Benchmark for MgLiBi (F-43m)

Lattice constant a
- calculated, DFT (PBE): 6.557 Å
- calculated, DFT (PBEsol): 6.475 Å
- lab: 6.73 Å (MgAgAs type)
- lab: 6.75 Å (295 K, powder X-ray diffraction)
- lab: 6.74 Å (C1_b (half-Heusler))

Band gap
- calculated, PBE+D3(BJ): 0.00 eV
- calculated, r2SCAN+D3(BJ): 0.00 eV
- calculated, DFT (PBE): 0.00 eV
- calculated, DFT (r2SCAN): 0.00 eV
- calculated, BLYP: 0.00 eV
- calculated, r2SCAN+rVV10: 0.00 eV
- calculated, DFT (LDA): 0.00 eV
- calculated, PBEsol+SOC: 0.00 eV
- calculated, DFT (PBEsol): 0.00 eV
- lab: 0.4 eV (antifluorite type)